compound	symmetry	system	method	mean atomic volume [Å3/atom]	experiment
Ga₂Pb	P-3m1, #164	-	LAK	26.1	-
ZrCu	Pm-3m, #221	-	rVV10	17.7	-
ZnSiN₂	P-6m2, #187	-	r2SCAN+D3(BJ)	11.4	-
InAlO3	R32	-2% biaxial strain in the (10-10) plane	PET-MAD-S 1.6 (machine-learned potential)	10.3	-
GeHf₅N₈	F-43m, #216	-	PW91	12.8	-
Ga₄AlAsPSb₃	Cm, #8	-3% uniaxial strain along [001]	GGA-PBE	26.2	-
W₂SSe₃	P-6m2, #187	-	GFN1-xTB (tight binding)	18.3	-
Sn2ZrTiO6	P4mm	-	GGA-PBE	14.3	-
WRe₂	Fmmm, #69	-	GGA-PBEsol	15.0	-
Hg₄S₂SeTe	P3m1, #156	P3m1 order with 40% unlike pairs	GGA-PBE	30.3	-
Er₃Cr₂GeSi₂	Cmcm, #63	-	GGA-PBE	19.3	-
InP	P-6m2, #187	-	GGA-PBE	22.1	InP (F-43m): volume = 25.41 Å³/atom (diffraction)
RuIrO₄	P-42₁m, #113	-3% biaxial strain in the (110) plane	r²SCAN	10.1	-
PtGe	P6₃/mmc, #194	-	MACE-MPA-0 (machine-learned potential)	17.5	PtGe (Pnma): volume = 16.08 Å³/atom (diffraction)
ZnGeN₂	R3m, #160	at 10 GPa	GGA-PBEsol	10.9	ZnGeN2 (Pna21) at ambient pressure: volume = 11.40 Å³/atom (diffraction)
Au3In	Pmmn	-	PET-MAD-S 1.6 (machine-learned potential)	18.7	volume = 17.98 Å³/atom (diffraction)